When InSe (R3m) is measured, the electron mobility is 1390 cm²/(V s) (3.2e+14 carriers per cm³, in the basal plane, 295 K, Hall mobility, Hall effect). When InSe (phase not stated) is measured, the hole mobility is 5 cm²/(V s). Within PBEsol on HSE06 bands + spin-orbit coupling, gamma-InSe (R3m) is found to have an isotropically averaged electron mobility μ_e at 300 K of 1036 cm²/Vs, an electron mobility perpendicular to the c axis at 300 K of 871.1 cm²/Vs, an electron mobility (∥ c, 300 K) of 1365 cm²/Vs, a longitudinal electron mobility (parallel to stress, 300 K) of 871.1 cm²/Vs, an average μ_e perpendicular to the stress direction at T = 300 K of 1118 cm²/Vs and a hole mobility μ_h at 300 K (averaged over directions) of 126.8 cm²/Vs.